First-principles data

1. ZnGeN₂ in R3m, rhombohedral, at 3 GPa: PET-OMAD-S+D3(BJ) (machine-learned potential) V/N 11.1 Å^3/atom; vs measured: ZnGeN2 (Pna21) at ambient pressure: volume 11.40 Å³/atom (diffraction)
2. Co₂MoSi₆ in P3̄m1, trigonal, at 5 GPa: PBE V/N 13.5 Å^3/atom
3. CdZn3Se4 in Amm2: PW91 V/N 26.2 Å^3/atom
4. TiZrMn₂O₆ in R3, rhombohedral: SevenNet-0 (machine-learned potential) V/N 12.0 Å^3/atom
5. W₂NbTaS₈ in Pmm2, orthorhombic: PBE+D3(BJ) V/N 18.1 Å^3/atom
6. Sn₂Ba₃ in P4₃2₁2, tetragonal, -0.5% uniaxial strain along [001]: MACE-MPA-0 (machine-learned potential) V/N 39.8 Å^3/atom
7. ZnBeSeTe in R3m, rhombohedral: PBEsol V/N 22.4 Å^3/atom
8. Rb2NaBiCl6 in P4/mmm, +2% biaxial strain in the (001) plane: LDA V/N 31.4 Å^3/atom
9. GeSi₃C₃Sn in P3m1, trigonal, -1.6% uniaxial strain along [11-20]: GFN1-xTB (tight binding) V/N 14.2 Å^3/atom
10. SrSnO3 in Imma, at 7.5 GPa: rigid-ion Morse (force field) V/N 12.8 Å^3/atom; vs measured: SrSnO3 (Pnma) at ambient pressure: volume 13.13 Å³/atom (diffraction)
11. BN in F-43m, at 3 GPa: PBEsol V/N 5.8 Å^3/atom; vs measured: BN (F-43m) at ambient pressure: volume 5.91 Å³/atom (diffraction)
12. SnMoS₄ in C2/m, monoclinic: rev-vdW-DF2 V/N 20.7 Å^3/atom
13. InY₂N₃ in P3̄m1, trigonal: LDA V/N 13.4 Å^3/atom
14. orthorhombic perovskite ZrSrO₃ in Pnma, orthorhombic, -2% uniaxial strain along [010]: PET-OMat-S+D3(BJ) (machine-learned potential) V/N 13.7 Å^3/atom; vs measured: unstrained ZrSrO3 (Pnma): volume 13.79 Å³/atom (diffraction)
15. GaCuSrP₂ in I4̄m2, tetragonal: PBEsol V/N 18.6 Å^3/atom
16. cubic BiRb₃: r2SCAN V/N 45.6 Å^3/atom
17. Ge₂CO₆ in C2, monoclinic: PBEsol V/N 11.1 Å^3/atom
18. Mg₂HgSeTe₂ in I4̄m2, tetragonal: PET-OMAD-S (machine-learned potential) V/N 31.2 Å^3/atom
19. Hf3Si3N8 in R3: PBEsol V/N 11.5 Å^3/atom
20. ZrN in P6₃/mmc, hexagonal, -0.5% uniaxial strain along [0001]: PBEsol V/N 11.7 Å^3/atom; vs measured: unstrained ZrN (Fm-3m): volume 11.99 Å³/atom (diffraction)
21. W₃Ta₂ in Fmmm, orthorhombic: PBEsol V/N 16.3 Å^3/atom
22. BaSrCd4As4 in P-3m1, at 0.5 GPa: PBE V/N 27.1 Å^3/atom
23. NbTiO₄ in P4̄m2, tetragonal, at 3 GPa: MACE-MPA-0 (machine-learned potential) V/N 10.5 Å^3/atom
24. Zr₃SrBa₂O₉ in Pmm2, orthorhombic: MACE-MPA-0 (machine-learned potential) V/N 15.2 Å^3/atom